Computed values

Calculations on YCu3B2 (P6/mmm) with DFT-r2SCAN yield an elastic constant C33 of 200.6 GPa, an elastic constant C44 of 104.7 GPa, a Poisson's ratio (Hill average) of 0.290, a longitudinal speed of sound in a polycrystal of 6.130 km/s, a transverse speed of sound in a polycrystal of 3.335 km/s and an elastic Debye temperature of 484.6 K.

With rev-vdW-DF2, we obtain for CeOI2 (R3m) an elastic constant C33 of 34.97 GPa, an elastic constant C44 of 8.12 GPa and a Poisson's ratio (Hill average) of 0.305.

Calculations on ZnHfN2 (P3m1) with DFT (LDA) yield an elastic constant C33 of 399.3 GPa, an elastic constant C44 of 56.45 GPa, a Poisson's ratio (Hill average) of 0.307, a longitudinal speed of sound in a polycrystal of 5.907 km/s, a transverse speed of sound in a polycrystal of 3.118 km/s and an elastic Debye temperature of 459.1 K.

With DFT-r2SCAN, we obtain for Sn (P4_32_12) an elastic constant C33 of 51.80 GPa, an elastic constant C44 of 27.56 GPa, a Poisson's ratio (Hill average) of 0.208, a Vickers hardness (empirical estimate) of 4.055 GPa, a longitudinal speed of sound in a polycrystal of 3.395 km/s and a transverse speed of sound in a polycrystal of 2.061 km/s. As measured, Sn (I41/amd) has a transverse speed of sound of 1.67 km/s (polycrystal, 295 K). As measured, Sn (beta (white tin), I41/amd) has a Poisson's ratio of 0.33. As measured, Sn (body-centred tetragonal, I41/amd) has a Vickers hardness of 5.2 kgf/mm². As measured, Sn (white, I41/amd) has a longitudinal speed of sound of 3.3 km/s (298 K).